Computed values

According to rev-vdW-DF2, Ge1 Mn2 O6 Pb1 (P4mm) has a largest spin moment on one atom of 2.609 μB.
According to HSEsol, nickel orthotellurate (R3) has a largest spin moment on one atom of 1.689 μB. In the lab, it shows an ordered moment of 2.03 μB (for Ni, neutron powder diffraction).
At the DFT-PBE level, Ge1 Mn1 O6 Sr2 (P-3m1) (at a pressure of 3 GPa) (remark: not the ground state) shows a largest spin moment on one atom of 2.673 μB.
According to DFT-PBE, Mn1 O6 Sr2 Ti1 (Fm-3m) (+5.4% shear deformation between [001] and [110]) has a largest spin moment on one atom of 2.287 μB.
At the revPBE level, Cd2 Mn1 O4 (Fmmm) (at a pressure of 2.5 GPa) shows a largest spin moment on one atom of 2.218 μB.
At the DFT-PBEsol level, cerium monoxide (R3m) (at a pressure of 9 GPa) (remark: not the ground state) shows a largest spin moment on one atom of 0.529 μB.
At the DFT (LDA) level, La2CoAlO6 (P4/mmm) shows a largest spin moment on one atom of 0.000 μB.
According to DFT-r2SCAN, Ge1 Mn1 O3 (R-3) (same cell size and shape as GeTiO3) has a largest spin moment on one atom of 2.891 μB. In the lab, unstrained Ge1 Mn1 O3 (orthopyroxene (enstatite type), Pbca) shows an ordered moment of 4.27 μB (for Mn, 4.2 K, first Mn sublattice, neutron diffraction).
At the HSEsol level, Ce1 O1 Rb1 Se1 (Pmm2) shows a largest spin moment on one atom of 0.873 μB.
At the DFT-PBE level, La2FeAlO6 (R-3) shows a largest spin moment on one atom of 4.144 μB.
According to DFT-PBEsol, Co4 Ta1 V1 (F-43m) (same cell size and shape as TaNbCo4) (remark: doubtful) has a largest spin moment on one atom of 0.394 μB.
At the DFT-r2SCAN level, VMoSeTe3 (P3m1) shows a largest spin moment on one atom of 1.108 μB.
According to PBE+U, chromium tantalate (I4_1md) (under biaxial strain of +2.4% in the (110) plane) has a largest spin moment on one atom of 2.833 μB.
At the PBE+U level, Co3 Mn1 Na3 O8 (R-3m) shows a largest spin moment on one atom of 3.130 μB.
At the revPBE level, HfTi2VO8 (Cmm2) shows a largest spin moment on one atom of 0.934 μB.
At the DFT-HSE06 level, Ba2 Nd1 O6 Pa1 (Fm-3m) shows a largest spin moment on one atom of 2.876 μB.
At the revTPSS level, O4 Ta1 V1 (Cmc2_1) shows a largest spin moment on one atom of 1.854 μB.
According to revPBE, Cs2VPbCl6 (Fm-3m) (on the lattice of Cs2VPbBr6) has a largest spin moment on one atom of 2.930 μB.
At the DFT-r2SCAN level, bismuth ferrite (R3m) (at a pressure of 2.5 GPa) (remark: doubtful) shows a largest spin moment on one atom of 3.685 μB. Measurements on BiFeO3 (perovskite, R3c) at ambient pressure find an ordered moment of 3.7 μB (for Fe, neutron diffraction).
According to DFT-PBEsol, a two-dimensional crystal of Cd1 Cl4 Mn1 (uniaxial strain of -1% in the sheet plane, transverse to the shortest primitive vector) has a largest spin moment on one atom of 4.324 μB, an energy relative to the unstrained cell of 0.562 meV/atom and a uniaxial stress, positive in tension of -0.295 N/m.
According to PBE+U, Ag3 O6 Sb1 V2 (C2/m) has a largest spin moment on one atom of 1.850 μB.
At the DFT-PBE level, Br6 Gd1 Na3 (R3) (uniaxial strain ε = +0.75% along [0001]) shows a largest spin moment on one atom of 6.765 μB, an energy relative to the unstrained cell of 0.080 meV/atom and a uniaxial stress, positive in tension of 0.138 GPa.
According to DFT-PBE, Fe1 Ga1 Sc1 (Amm2) has a largest spin moment on one atom of 1.910 μB.
At the DFT-r2SCAN level, Cr3 Li1 O8 (Pnnm) (uniaxial strain ε = +2% along [001]) (remark: not the ground state) shows a largest spin moment on one atom of 2.306 μB, an energy relative to the unstrained cell of 2.587 meV/atom and a uniaxial stress, positive in tension of 3.611 GPa.
According to DFT (LDA), Fe1 Mg3 Te4 (P-4m2) (under biaxial strain of +1.2% in the (110) plane) has a largest spin moment on one atom of 2.710 μB, an energy relative to the unstrained cell of 0.960 meV/atom and a mean in-plane stress, positive in tension of 0.413 GPa.
According to DFT-r2SCAN, PVO4 (Cmmm) (+2.4% biaxial strain in the (001) plane) has a largest spin moment on one atom of 1.292 μB. In the lab, PVO4 (Cmcm) shows an ordered moment of 0.8 μB (for V, at 2 K, by neutron diffraction, on a powder).
According to DFT (LDA), a two-dimensional crystal of Se8 V1 W1 Zr2 (remark: not the ground state; doubtful) has a largest spin moment on one atom of 1.015 μB.
At the HSEsol level, MoReTe4 (P-6m2) shows a largest spin moment on one atom of 0.939 μB.
According to DFT-r2SCAN, In1 O4 V2 (I4_1/amd) has a largest spin moment on one atom of 2.180 μB.
At the DFT-HSE06 level, Cd2 Mg1 Mn1 S4 (Pm) shows a largest spin moment on one atom of 4.461 μB.
At the rev-vdW-DF2 level, MnPS3 (C2/m) (+1.5% uniaxial strain along [010]) shows a largest spin moment on one atom of 4.164 μB, an energy relative to the unstrained cell of 1.118 meV/atom and a uniaxial stress, positive in tension of 1.265 GPa. When unstrained MnPS3 (C2/m) is measured, the ordered moment is 4.43 μB (for Mn, by neutron diffraction).
At the DFT-r2SCAN level, B3 O7 Pb1 V1 (Cmme) shows a largest spin moment on one atom of 1.870 μB.